[SevenNet-l3i5 (machine-learned potential)] tetragonal lanthanum aluminium oxide (space group I4/mcm), at a pressure of 9 GPa: enthalpy relative to the Pm-3m phase = -3.09 meV atom⁻¹
[rev-vdW-DF2] hexagonal HfMoN₂ (space group P-6m2), at a pressure of 10 GPa: V/N = 10.6 Å^3/atom
[GFN1-xTB (tight binding)] tetragonal Si₃Sn (space group P-4m2), (001)-plane biaxial strain: -0.8%: V/N = 23.9 Å^3/atom
[SCAN] hexagonal tantalum monophosphide (space group P-6m2): density of states within about 0.2 eV of the Fermi energy = 0.141 states/eV per atom
[SevenNet-0 (machine-learned potential)] orthorhombic Hf₃SnO₈ (space group Pmm2): heat of formation = -3.03 eV/atom
[r2SCAN] cubic YGa₃ (space group Pm-3m): bulk modulus = 73 GPa
[PBEsol] zincblende aluminum monophosphide: V/N = 20.5 Å^3/atom
[GFN1-xTB (tight binding)] alpha-PbO2-type titanium(IV) oxide, (001)-plane biaxial strain: -0.5%: V/N = 9.1 Å^3/atom; vs experimental value: unstrained TiO2 (P42/mnm): volume 10.41 Å³/atom (diffraction)
[PET-OMat-S (machine-learned potential)] tetragonal La₃FeAl₂O₉ (space group P4/mmm): V/N = 11.2 Å^3/atom
[GLLB-SC] trigonal InGa₂P₃ (space group P3m1): hole effective mass m_h* harmonically averaged over directions = 0.251 m_e
[PET-MAD-S 1.6 (machine-learned potential)] trigonal YSc₂In₃N₆ (space group P3m1): lowest ω_opt(Γ) (< 0 if imaginary) = 70.05 cm^-1
[HSE06@PBE] CdZnCl4 (space group C2/m), +4.5% shear strain between [010] and [001]: calculated bandgap energy = 4.96 eV
[PBE] orthorhombic Ag₂CuSn (space group Pmn2₁): density of states within about 0.2 eV of the Fermi energy = 0.273 states/eV per atom
[PBE] Cd6Te5Se (space group P31m), +2.4% biaxial strain in the (0001) plane, other dimensions held: mean nearest-neighbor separation = 2.835 Å, shortest Se–X distance (X in the first shell) = 2.738 Å, d_max from Se to its first coordination shell = 2.760 Å
[PW91] orthorhombic AuCdIn₈ (space group C222): density of states within about 0.2 eV of the Fermi energy = 0.417 states/eV per atom
[PBEsol] FePb2TaO6 (space group C2/m): V/N = 12.7 Å^3/atom